Simulation summary

DFT (PBEsol) gives ZrTiO4 [I41/a] a mass density of 5.288 g cm⁻³, a ⟨dNN⟩ of 1.895 Å, a cell length a of 4.950 Å, a c of 10.41 Å, a mean nearest-neighbour (NN) distance of zirconium for a coordination number of 4 of 2.141 Å and a mean nearest-neighbour (NN) distance of titanium for a coordination number of 4 of 1.846 Å. In experiments on ZrTiO4 (orthorhombic, Pbcn), the density is 5.15 g/cm³ (theoretical density from unit cell). DFT (PBEsol) predicts that Rb₃B₂Ta₃O₁₂ [P6̄2m, no. 189] has a mass density of 6.278 g cm⁻³, a ⟨dNN⟩ of 1.853 Å, a cell length a of 8.869 Å, a c of 3.933 Å and a mean nearest-neighbour (NN) distance of rubidium for a coordination number of 17 of 3.100 Å. DFT (PBEsol) predicts that luzonite-type InGa3P4 [P-43m] has a mass density of 4.357 g cm⁻³, a ⟨dNN⟩ of 2.387 Å, a cell length a of 5.547 Å, a mean nearest-neighbour (NN) distance of gallium for a coordination number of 4 of 2.371 Å and a mean nearest-neighbour (NN) distance of indium for a coordination number of 4 of 2.500 Å. PBE+D3(BJ) predicts that YTaBr8 [P2] has a mass density of 4.641 g cm⁻³, a ⟨dNN⟩ of 2.552 Å, a cell length a of 6.560 Å, a b-axis length of 7.790 Å, a c of 6.605 Å and a lattice parameter β (conventional cell) of 105.5 °. DFT (PBEsol) gives Ga₃InAl₂P₆ [Cm, no. 8] a mass density of 3.713 g cm⁻³, a ⟨dNN⟩ of 2.368 Å, a cell length a of 12.94 Å, a b-axis length of 3.900 Å, a c of 11.05 Å and a lattice parameter β (conventional cell) of 115.2 °. r2SCAN+rVV10 gives W₄Te₃SSe₄ [Pm, no. 6] a mass density of 9.046 g cm⁻³, a ⟨dNN⟩ of 2.549 Å, a cell length a of 5.816 Å, a b-axis length of 3.375 Å, a c of 13.72 Å and a lattice parameter β (conventional cell) of 91.53 °. DFT-LDA predicts that ordered GaSb₀.₂₅P₀.₇₅ [P4̄3m, no. 215] has a mass density of 4.764 g cm⁻³, a ⟨dNN⟩ of 2.390 Å, a cell length a of 5.562 Å and a mean nearest-neighbour (NN) distance of gallium for a coordination number of 4 of 2.410 Å. DFT (PBEsol) gives ilmenite zinc metastannate a mass density of 6.776 g cm⁻³, a ⟨dNN⟩ of 2.030 Å, a cell length a of 5.302 Å, a c of 14.02 Å and a mean nearest-neighbour (NN) distance of zinc for a coordination number of 6 of 2.153 Å. Experimentally, it has a = 5.284, c = 14.091 Å (powder, X-ray diffraction). DFT (PBEsol) predicts that TiGeSi₂N₄O₂ [P1, no. 1] has a mass density of 3.310 g cm⁻³, a ⟨dNN⟩ of 1.717 Å, a cell length a of 5.079 Å, a b-axis length of 5.427 Å, a c of 5.433 Å and a mean nearest-neighbour (NN) distance of germanium for a coordination number of 4 of 1.814 Å. DFT (PBEsol) predicts that Nb₂TaLi₆O₆ [P3̄1m, no. 162] has a mass density of 6.295 g cm⁻³, a ⟨dNN⟩ of 1.904 Å, a cell length a of 5.090 Å, a c of 5.931 Å, a mean nearest-neighbour (NN) distance of tantalum for a coordination number of 6 of 2.280 Å and a mean nearest-neighbour (NN) distance of niobium for a coordination number of 6 of 2.302 Å. DFT (PBEsol) gives Zr2AlP [Pmn21] a mass density of 5.691 g cm⁻³, a ⟨dNN⟩ of 2.580 Å, a cell length a of 3.738 Å, a b-axis length of 7.053 Å, a c of 5.321 Å and a mean nearest-neighbour (NN) distance of phosphorus for a coordination number of 9 of 2.709 Å. DFT (PBEsol) predicts that Pb4Te3S [Pm-3m] has a mass density of 8.123 g cm⁻³, a ⟨dNN⟩ of 3.168 Å, a cell length a of 6.335 Å, a mean nearest-neighbour (NN) distance of sulfur for a coordination number of 6 of 3.168 Å and a mean nearest-neighbour (NN) distance of tellurium for a coordination number of 6 of 3.168 Å. PBE+D3(BJ) gives GaAl₂In₃Se₆ [Cm, no. 8] a mass density of 5.478 g cm⁻³, a ⟨dNN⟩ of 2.564 Å, a cell length a of 11.40 Å, a b-axis length of 3.944 Å, a c of 13.54 Å and a lattice parameter β (conventional cell) of 110.3 °. DFT (PBEsol) gives Ga₂Al₇P₃As₆ [Cm, no. 8] a mass density of 3.650 g cm⁻³, a ⟨dNN⟩ of 2.408 Å, a cell length a of 6.864 Å, a b-axis length of 11.89 Å, a c of 9.709 Å and a lattice parameter β (conventional cell) of 90.01 °. r2SCAN meta-GGA predicts that Ca₃AsPO₈ [R3m, no. 160] has a mass density of 3.752 g cm⁻³, a ⟨dNN⟩ of 1.772 Å, a cell length a of 5.375 Å, a c of 18.79 Å, a mean nearest-neighbour (NN) distance of phosphorus for a coordination number of 4 of 1.546 Å and a mean nearest-neighbour (NN) distance of arsenic for a coordination number of 4 of 1.684 Å. DFT (PBEsol) predicts that Ta₂WVGe₂Si₆ [I4mm, no. 107] has a mass density of 8.931 g cm⁻³, a ⟨dNN⟩ of 2.619 Å, a cell length a of 4.585 Å, a c of 16.11 Å, a mean nearest-neighbour (NN) distance of tungsten for a coordination number of 10 of 2.649 Å and a mean nearest-neighbour (NN) distance of vanadium for a coordination number of 10 of 2.638 Å.